Pb₄SnTe₅ (lead tin telluride) [Immm]; DFT-PBEsol (remark: doubtful); effective mass of electrons: 0.12 m0
Ba3CaSe4 [P4/mmm], -4.5% uniaxial strain along [110]; PET-OMat-S (machine-learned potential); mean atomic volume: 34 Å³/atom
CoPt8 [I4/mmm], +1.5% biaxial strain in the (001) plane; HSE03; magnetic moment: 0.5 μB/atom
intermetallic SrNiCu₂ [R3̄m]; WC; mean atomic volume: 19 Å³/atom
In3GaAl2N6 [P3m1], -2.4% biaxial strain in the (0001) plane; PET-OMAD-S (machine-learned potential); energy difference ΔE with respect to the unstrained lattice: 15.01 meV atom⁻¹; ⟨σ∥⟩ (tension positive): -7.924 GPa
intermetallic MoPtCu [P6̄m2]; DFT-PBEsol; Debye temperature from elastic constants: 390.7 K
Y₂InGe (yttrium indium germanide) [Amm2]; DFT-PBEsol (remark: without LO-TO splitting); highest Γ-point phonon frequency: 190 cm-1
BaCu2GeS4 [P3121], at 2 GPa; hybrid DFT (HSE06); calculated minimum direct band gap: 2.577 eV; vs experiment: BaCu2GeS4 (P3121) at ambient pressure: band gap 2.47 eV (powder)
MgHgO₂ (magnesium mercury oxide) [R3̄m]; r2SCAN+D3(BJ); static dielectric constant ε0: 8
HfSn2O6 [P-31m], +2.4% uniaxial strain along [0001], other dimensions held; DFT-PBEsol; static dielectric constant ε0: 19
HfZr₂SiC₄ [P3m1], (112̄0) biaxial strain, ε = -1.5%; DFT (r2SCAN); mean atomic volume: 15 Å³/atom
H₂InCl₅ [P1], cell parameters taken from H₂GaCl₅; r2SCAN+D3(BJ) (remark: without LO-TO splitting); highest Γ-point phonon frequency: 2765 cm-1